crystal  space group  case  method  result  experiment
orthorhombic Ti₄NbC₃N₂  Immm  -  r²SCAN  ΔHf -1.33 eV/atom  -
Pb2ScNbO6  Pa-3  -  r²SCAN  mean atomic volume 13.6 Å³/atom  -
orthorhombic W₈N  Fmm2  -  r²SCAN  K0 331 GPa  -
orthorhombic Cs₂Li₂HfO₄(021)  Cmce  -  r²SCAN  specific surface energy 0.43 J/m²  -
monoclinic nickel metasilicate(110)  C2/c  -  r2SCAN+U  ionization potential (IP) 7.29 eV  -
tetragonal Zr₂OsIrSb₂(112)  P4̄m2  -  r²SCAN  specific surface energy 1.62 J/m²  -
MoO3  Ama2  -  r2SCAN+rVV10  computed bandgap energy 2.55 eV  MoO3 (Pnma): band gap = 2.9 eV
trigonal AlSiCN  P3m1  -  r²SCAN  crystal density 3.24 g/cc; energy relative to the most stable decomposition products 38 meV atom⁻¹; cohesive energy of the solid 6.09 eV/atom  -
triclinic ordered Cs₂Te₁.₅S₁.₅(11̄1)  P1  -  r2SCAN+rVV10  specific surface energy 0.26 J/m²  -
tetragonal Nb₂VBi  P4₂/mmc  gap: HSE06  Meep, on r2SCAN  mask's best-focus shift between two pitches 7.0 nm; photomask dense-line image contrast 94.2 %  -
orthorhombic ZnZrN₂  Pmc2₁  -  r²SCAN  mean atomic volume 13.5 Å³/atom  -
Al2Th2O5S2  I4/mmm  -  r²SCAN  mean atomic volume 15.5 Å³/atom  -
CdGeTeSe  P3m1  -  DD-RSH-CAM with spin-orbit coupling  computed excess of the smallest direct bandgap over the fundamental bandgap at the DD-RSH-CAM level 0.32 eV  -
rhombohedral Mg₂HfTi₂C₂O₃  R3̄m  -  r²SCAN  K0 201 GPa  -
Cs3CuSiTe3Se  Cm  temperature: 300  Boltzmann equation in PET-MAD, on a structure that the potential relaxed and DFT didn't  mean phonon thermal conductivity κph at room temperature from the Peierls-Boltzmann equation with a learned interatomic potential 0.34 W/(m·K); lattice thermal conductivity along the most conductive direction at room temperature from the Boltzmann transport equation with a machine-learned potential 0.45 W/(m·K); κL along the lowest-κ direction at room temperature (MLIP, BTE) 0.26 W/(m·K); ratio of largest to smallest principal lattice thermal conductivity at room temperature from the phonon Boltzmann equation with a machine-learnt potential 1.73; MLIP-BTE average κ_lat at room temperature with no isotope scattering 0.34 W/(m·K); average phonon linewidth as a percentage of frequency at room temperature from a BTE calculation with a machine learning potential (MLP) 5.19 %  -
tetragonal CdGa₂SiP₄  P4̄2m  -  r²SCAN  computed smallest direct gap 1.01 eV  -
orthorhombic ErWB₄  Pbam  -  r²SCAN  ΔHf -0.66 eV/atom  -
orthorhombic Ra₃Bi₄O₁₂  Cmmm  -  GGA-PBEsol  crystal density 8.88 g/cc; energy relative to the most stable decomposition products 18 meV atom⁻¹; density of states at the Fermi energy 0.10 per eV per atom  -
rhombohedral TlLaS₂  R3̄m  -  r2SCANh  computed bandgap energy 2.85 eV  -
orthorhombic Si₁₆BC₁₄N  Pmm2  -  r²SCAN  K0 221 GPa  -
OsGe  Pnma  -  r²SCAN  ΔHf 0.12 eV/atom  -
rhombohedral Pb₅Te₂  R3̄m  -  r²SCAN  ΔHf -0.12 eV/atom  -
TiNb2  P-3m1  (11-20) surface  r2SCAN+rVV10  WF 4.54 eV  -
TiVO3  R-3  -  r2SCAN+U  mean atomic volume 10.5 Å³/atom  -
trigonal CdInGeAsSeCl₂  P3̄m1  -  r²SCAN  modulus of rigidity 11 GPa; elastic modulus 27 GPa  -
rhombohedral CoSc(BO₃)₂(101̄4)  R3̄  no spin  r²SCAN  ionization potential (IP) 6.52 eV  -
Mg2Zn5Al2(Br2Cl)2(OH)14F4  P-1  -  r2SCAN+rVV10 with independent particles and HSE06's gap, at long wavelengths  static birefringence Δn (IPA) 0.488; static refractive index in the independent-particle approximation 1.77  -
rhombohedral Pb₂FeOsO₆  R3  pH: 7  a Pourbaix diagram (r2SCAN, with tabulated energies of ions and oxides)  ΔG_pbx (pH 7, 1.23 V) 0.13 eV/atom; dissolved plus gaseous atom fraction on an O- and H-free basis (pH = 7, E = 1.23 V) 25 %; V(O-containing solid products)/V(parent) at pH 7, E = 1.23 V 0.9  -
cubic KTaSb₂O₆  Pa3̄  gap: HSE06, wavelength: 193, period: 100, width: 30, height: 150  Meep, on r2SCAN+U with the gap of HSE06  wire grid polarizer contrast ratio at 193 nm 37.4 dB; transmittance of the wire-grid polariser at a wavelength of 193 nm 28 %  -
α-lithium aluminum oxide  R3̄m  temperature: 300, grain: 20  r²SCAN  κL,c(300 K) from DFT (r2SCAN) + phonon BTE 10.86 W/(m·K)  LiAlO2 (P41212): thermal conductivity = 13.5 W/(m K) (300 K, experimental value quoted from Ortiz et al.)
TiO2-II  Pbcn  -  HSE  ion-clamped dielectric constant 5.91; frequency of the softest optical mode at the Brillouin-zone center 144 cm^-1; maximum phonon frequency ω_max at Γ (with NAC) 878 cm^-1  TiO2 (rutile, P42/mnm): electronic permittivity = 7 (single crystal, direction not clearly stated)
FeCoPt2  P4/mmm  -  r²SCAN  net spin moment 1.50 Bohr magnetons per atom  -